{"formula": "Al6Cu4CoIr", "sg": "P2/m", "case": "at 4 GPa", "xc": "DFT-PBE", "electronic density of states near the Fermi level (within about 0.4 eV) [states/eV per atom]": 0.344}
{"formula": "TaNb5N6", "sg": "C2/m", "case": "+2% biaxial strain in the (001) plane, other dimensions held", "xc": "optB88-vdW", "electronic density of states near the Fermi level (within about 0.4 eV) [states/eV per atom]": 0.407}
{"formula": "Y5Si3C", "sg": "P63/mcm", "case": "+1.2% uniaxial strain along [1-100]", "xc": "DFT-PBE", "remark": "doubtful: the average over energy may be far from the value at the Fermi level itself, and can even change the other way", "electronic density of states near the Fermi level (within about 0.4 eV) [states/eV per atom]": 0.575}
{"formula": "pyrite-type cobalt ditelluride", "xc": "DFT-PBEsol", "electronic density of states near the Fermi level (within about 0.4 eV) [states/eV per atom]": 0.683}
{"formula": "ThFe4Al8", "sg": "I4/mmm", "case": "+1.5% uniaxial strain along [110], other dimensions held", "xc": "DFT-PBEsol", "electronic density of states near the Fermi level (within about 0.4 eV) [states/eV per atom]": 0.585, "spin polarisation near the Fermi level [%]": -29.20, "maximum local spin moment [Bohr magnetons]": 1.424, "strain energy [meV/atom]": 2.584, "uniaxial normal stress (compression negative) [GPa]": 3.668, "experiment": "unstrained ThFe4Al8 (I4/mmm): ordered moment = 1 μB (powder, for Fe, 1.5 K, neutron diffraction)"}
{"formula": "Ni4CoSi10", "sg": "Immm", "case": "-1% biaxial strain in the (100) plane", "xc": "DFT (r2SCAN)", "electronic density of states near the Fermi level (within about 0.4 eV) [states/eV per atom]": 0.179, "strain energy [meV/atom]": 2.580, "average in-plane stress (tensile positive) [GPa]": -3.231}
{"formula": "LiFeAs", "sg": "P4/nmm", "case": "spins alternating (110) planes", "xc": "DFT-PBE", "electronic density of states near the Fermi level (within about 0.4 eV) [states/eV per atom]": 0.472, "maximum local spin moment [Bohr magnetons]": 1.506, "energy difference E − E(FM start) [meV per Fe atom]": -62.09}
{"formula": "Ti4CuLiS8", "sg": "F-43m", "case": "-2% uniaxial strain along [111]", "xc": "DFT-PBE", "remark": "doubtful", "electronic density of states near the Fermi level (within about 0.4 eV) [states/eV per atom]": 0.487}
{"formula": "CoCaCl5", "sg": "C2/c", "xc": "DFT-PBE", "remark": "doubtful", "electronic density of states near the Fermi level (within about 0.4 eV) [states/eV per atom]": 0.354, "spin polarisation near the Fermi level [%]": -51.36}
{"formula": "Sc5NiN6", "sg": "P-3m1", "xc": "DFT-PBE", "remark": "doubtful", "electronic density of states near the Fermi level (within about 0.4 eV) [states/eV per atom]": 0.248, "spin polarisation near the Fermi level [%]": 81.11}
{"formula": "Mo3ZrN4", "sg": "P-3m1", "case": "P3m1 order with 12% unlike pairs", "xc": "AM05", "electronic density of states near the Fermi level (within about 0.4 eV) [states/eV per atom]": 0.403}
{"formula": "Cu6SeS5", "sg": "P3m1", "case": "at 1.5 GPa", "xc": "PBE+D3(BJ)", "electronic density of states near the Fermi level (within about 0.4 eV) [states/eV per atom]": 0.326}
{"formula": "Al3Cu4PtRu4", "sg": "Cm", "case": "-2% biaxial strain in the (001) plane", "xc": "DFT-PBE", "electronic density of states near the Fermi level (within about 0.4 eV) [states/eV per atom]": 0.799, "spin polarisation near the Fermi level [%]": -2.49, "maximum local spin moment [Bohr magnetons]": 0.244, "strain energy [meV/atom]": 9.008, "average in-plane stress (tensile positive) [GPa]": -5.569}
{"formula": "PdCo3", "sg": "P-3m1", "xc": "DFT-PBE", "electronic density of states near the Fermi level (within about 0.4 eV) [states/eV per atom]": 1.008, "spin polarisation near the Fermi level [%]": -61.18, "maximum local spin moment [Bohr magnetons]": 1.944}
{"formula": "SnGe3", "sg": "Cm", "case": "+1.5% shear strain between [001] and [100]", "xc": "DFT-PBE", "electronic density of states near the Fermi level (within about 0.4 eV) [states/eV per atom]": 0.107, "strain energy [meV/atom]": 0.611, "shear stress [GPa]": 0.450}
{"formula": "Ti3CN2", "sg": "C2/m", "case": "-1% biaxial strain in the (001) plane", "xc": "DFT-PBEsol", "electronic density of states near the Fermi level (within about 0.4 eV) [states/eV per atom]": 0.341, "strain energy [meV/atom]": 3.780, "average in-plane stress (tensile positive) [GPa]": -6.223}